Calculated properties

Compound  Space group  System  Functional  Remark  Result  measured
(10-11) trigonal La3Ga5TaO14 surface  P321  top layer Ga, then 2 O and, on the other side, top layer 2 O, then La  r²SCAN  -  γ_avg 0.78 J m-2; average isotropic surface stress (positive = tensile) 0.9 N/m  -
NdP  Fm-3m  -  r²SCAN  -  cell volume per atom 25.8 Å³/atom  volume 22.93 Å³/atom (diffraction)
monoclinic BaTe4O9  C2/c  O_i center  HSE06  further charges may be stable  (0/2−) thermodynamic transition level above the valence band edge 2.21 eV; (0/2−) thermodynamic transition level below the conduction band edge 2.09 eV  -
(10-11) hexagonal MnBe2 surface  P63/mmc  top layer MnBe, then Be and, on the other side, top layer Mn, then 2 Be  r²SCAN  -  γ_avg 2.78 J m-2; average isotropic surface stress (positive = tensile) 0.4 N/m  -
triclinic C7H14Ag2N4S2  P-1  -  r²SCAN+rVV10  -  N–H nearest-neighbor distance 1.02 angstrom; C–H nearest-neighbor distance 1.09 angstrom; C–N nearest-neighbor distance 1.17 angstrom; C–S nearest-neighbor distance 1.64 angstrom; Ag–N nearest-neighbor distance 2.14 angstrom  -
tetragonal Cu4CdZnSn2S8  P-42m  Li_Zn center  HSE06  -  (0/1−) thermodynamic transition level above the valence band edge 0.06 eV; (0/1−) thermodynamic transition level below the conduction band edge 1.07 eV  -
orthorhombic ZrSi2  Cmcm  Cr as a dilute alloying solute  r²SCAN  it replaces Zr; with a chemical potential of -1.97 eV for the replaced atom  solution energy relative to the elemental solute 0.95 eV  -
CrO3  Ama2  Cr vacancy, in equilibrium with the phases into which the crystal would decompose  r²SCAN+rVV10 with HSE06 band edges  -  ΔHf (EF = E_VBM + Eg/2) 2.25 eV  -
(110) monoclinic Be2Ge2As3P surface  C2  top layer a half layer of As, then Be, As and Ge, from the bulk band edges  HSE06  -  CBM depth below vacuum 3.46 eV  -
orthorhombic Ag3PSe4  Pmn21  Sr_Ag center, site 2a at 0 0.16 0  r²SCAN with HSE06 band edges  -  (1+/1−) thermodynamic transition level above the valence band edge 1.15 eV; (1+/1−) thermodynamic transition level below the conduction band edge 0.26 eV  -
pyrite-type PdF2  -  -  r²SCAN  -  net spin moment 0.00 μB per atom  -
(11-20) hexagonal ScGaO3 surface  P63cm  top layer Ga3O5, then O, from the bulk band edges  HSE06  -  ionization energy 7.44 eV  -
monoclinic Zn2Sn2As3P  C2  O_P center, in the growth that favours it most  r²SCAN+rVV10 with HSE06 band edges  further charges may be stable  formation energy in the +1 charge state with the Fermi level at the valence band maximum 1.57 eV; formation energy in the 0 charge state with the Fermi level at the valence band maximum 2.13 eV; formation energy in the -1 charge state with the Fermi level at the valence band maximum 2.53 eV; formation energy in the -2 charge state with the Fermi level at the valence band maximum 3.95 eV  -
(010) orthorhombic BaS3 surface  P21212  top layer a half layer of S, then S  r²SCAN+rVV10  -  offset of occupied surface levels above the VB edge 0.47 eV; mean of the two principal surface stresses (tension positive) 0.1 N/m  -
ZnSn(As0.25P0.75)2  I-42d  statistically disordered mixed crystal  r²SCAN+rVV10  -  mean nearest-neighbor Zn–As bond distance 2.45 angstrom; mean nearest-neighbor Zn–P bond distance 2.37 angstrom; mean nearest-neighbor Sn–As bond distance 2.59 angstrom; mean nearest-neighbor Sn–P bond distance 2.52 angstrom  -
(112) CrVO4-III surface  -  top layer a half layer of O, then a half layer of O and O  r²SCAN+U  -  offset of occupied surface levels above the VB edge 0.92 eV; E_CBM − ESS (lowest unoccupied surface state) 0.72 eV; mean of the two principal surface stresses (tension positive) 0.2 N/m  -